Computed values

LDA run on MnAl2O4 spinel (Fd-3m) finished: elastic constant C33 = 295 GPa, elastic constant C44 = 87.2 GPa, elastic constant C66 = 87.2 GPa; vs experiment: C44 = 124.9 GPa (single crystal, Brillouin scattering)
RPBE run on lakargiite (CaZrO3) finished: bulk modulus = 140 GPa; vs experiment: bulk modulus = 154 GPa (high-pressure diffraction)
CAM-B3LYP run on Cs1 Cu2 I3 (Cmcm, orthorhombic), r2SCAN+rVV10 optimized structure finished: calculated band gap = 6.00 eV
r²SCAN run on Li3NiCoMnO6 (C2) (remark: without LO-TO splitting) finished: highest zone-center phonon = 609 cm⁻¹
B3LYP run on hexagonal InGaO3 (P63/mmc) finished: calculated band gap = 3.38 eV; vs experiment: InGaO3 (β-Ga2O3 type, C2/m): band gap = 3.3 eV (approximate)
HSE06 run on hcp Cd (P63/mmc) finished: volume = 22.2 Å³ per atom; vs experiment: volume = 21.59 Å³/atom (diffraction)
r2SCAN0 run on wurtz-stannite Li2CdGeS4 finished: calculated least direct gap = 4.49 eV; vs experiment: optical gap = 3.1 eV (diffuse-reflectance spectroscopy)
rev-vdW-DF2 run on B2 HfCo (Pm-3m) finished: lattice constant a = 3.124 Å; vs experiment: a = 3.165 Å (primitive cubic, powder, mechanically alloyed)
vdW-DF-cx run on chalcopyrite AgInSe2 finished: calculated band gap = 0.00 eV; vs experiment: band gap = 1.18 eV
optB88-vdW run on β-SiC finished: longitudinal speed of sound = 12.1 km/s, transverse speed of sound = 7.74 km/s, Debye temperature = 1146 K; vs experiment: longitudinal speed of sound = 11.2 km/s (cubic), Debye temperature = 1200 K (3C, quoted as acoustic-phonon Debye temperature, approximate); SiC (phase not stated): transverse speed of sound = 7700 m/s, or 7.7 km/s (ceramic, hot-pressed)
PBE run on 1T-VCl2 finished: volume = 24.7 Å³ per atom
r2SCANh run on zircon-type YVO4 finished: static dielectric constant = 10.9; vs experiment: static permittivity = 9.9 (polycrystal, microwave dielectric measurement)
HSE06 with spin-orbit coupling run on ceria (CeO2) (Fm-3m, cubic), geometry optimized with r2SCAN finished: calculated band gap = 3.47 eV; vs experiment: band gap = 3.2 eV (approximate value)
revPBE run on Mn1 O4 W1 (P2/c, monoclinic) finished: bulk modulus = 103 GPa; vs experiment: bulk modulus = 131 GPa (single crystal, high-pressure single-crystal diffraction of Macavei and Schulz)
BLYP run on Fe1 K1 O2 (Pbca, orthorhombic) finished: lattice constant a = 5.757 Å, lattice constant b = 11.498 Å, lattice constant c = 16.040 Å; vs experiment: a = 5.577, b = 11.227, c = 15.89 Å (diffraction, on the paper's own axes)
r2SCANh run on α-CoI2 (P-3m1, trigonal) finished: volume = 33.0 Å³ per atom
HSE06 run on Ba1 F4 Fe1 (Cmc2_1, orthorhombic) finished: formation energy = -3.32 eV per atom
PBE+D3 run on Ge3 V5 (I4/mcm, tetragonal) finished: volume = 13.3 Å³ per atom; vs experiment: Ge3 V5 (P63/mcm): volume = 14.23 Å³/atom (diffraction)
B3LYP run on NaOsO3 (Pnma) finished: calculated band gap = 1.91 eV; vs experiment: band gap = 0.1 eV (extrapolated to 0 K, by optical conductivity)
r2SCAN0 run on stannite Cu2CdSnSe4 (I-42m, tetragonal) finished: lattice constant a = 5.847 Å, lattice constant c = 11.428 Å; vs experiment: a = 5.829, c = 11.404 Å (stannite, ceramic, 300 K, powder XRD)
CAM-B3LYP run on FeSi-type OsSi (P213), on the r2SCAN structure finished: calculated least direct gap = 3.76 eV; vs experiment: band gap = 0.34 eV (cubic FeSi type, 300 K)
LDA run on rhombohedral Bi2Te3 finished: longitudinal speed of sound = 3.01 km/s, transverse speed of sound = 1.74 km/s, Debye temperature = 172 K; vs experiment: longitudinal speed of sound = 2.8 km/s (polycrystal, 300 K, resonant ultrasound), transverse speed of sound = 1.55 km/s (polycrystal, 300 K, resonant ultrasound), Debye temperature = 165 K (from elastic constants, ultrasound)
r2SCAN+D4 run on bcc Rb finished: lattice constant a = 5.721 Å; vs experiment: a = 5.7 Å (bcc)
r²SCAN run on Cl3 In1 (C2/m, monoclinic) finished: lattice constant a = 6.482 Å, lattice constant b = 11.216 Å, lattice constant c = 6.529 Å, cell angle β = 108.71 degrees; vs experiment: a = 6.415, b = 11.09, c = 6.292 Å (229.99 K, X-ray diffraction, on the paper's own axes)
CAM-B3LYP run on Ho1 Ni1 Sb1 (F-43m, cubic), geometry optimized with r2SCAN (remark: 4f levels left out) finished: calculated band gap = 2.51 eV; vs experiment: band gap = 0.15 eV (thermal activation gap)
optB86b-vdW run on Mg2Pb (Fm-3m) finished: elastic constant C33 = 64.8 GPa, elastic constant C44 = 28.5 GPa, elastic constant C66 = 28.5 GPa; vs experiment: C44 = 30.9 GPa
optB86b-vdW run on Cu1 Rb1 Se3 Zr1 (Cmcm, orthorhombic) finished: lattice constant a = 3.890 Å, lattice constant b = 15.086 Å, lattice constant c = 10.172 Å; vs experiment: a = 3.895 Å (single crystal, 293 K, single-crystal X-ray diffraction, on the paper's own axes)
PBE run on Ag1 I1 O3 (Pca2_1, orthorhombic) finished: volume = 16.8 Å³ per atom; vs experiment: volume = 15.94 Å³/atom (diffraction)
HSE06 run on rock-salt RbCl (Fm-3m), on the r2SCAN+rVV10 structure (remark: on the structure from r²SCAN+rVV10, of the electrons alone, at long wavelengths) finished: refractive index = 1.50, birefringence = 0.000; vs experiment: refractive index = 1.493 (β, at 589 nm)
r2SCAN0 run on Mn5 O12 Si3 (Ia-3d, cubic) (remark: in the listed cell's axes, as a mean over any domains of the calculated C2/c structure) finished: elastic constant C11 = 254 GPa, elastic constant C12 = 121 GPa, elastic constant C13 = 121 GPa, elastic constant C33 = 254 GPa, elastic constant C44 = 63.5 GPa, elastic constant C66 = 63.5 GPa
vdW-DF3-opt2 run on B1 LiF finished: longitudinal speed of sound = 7.38 km/s, transverse speed of sound = 4.50 km/s, Debye temperature = 734 K; vs experiment: longitudinal speed of sound = 7.2 km/s (298 K), transverse speed of sound = 4.29 km/s (298 K), Debye temperature = 735 K (rocksalt, calorimetric, low-temperature limit)
vdW-DF2 run on α-CsCl (Pm-3m) finished: bulk modulus = 18 GPa; vs experiment: bulk modulus = 18 GPa (CsCl structure, 298 K, adiabatic)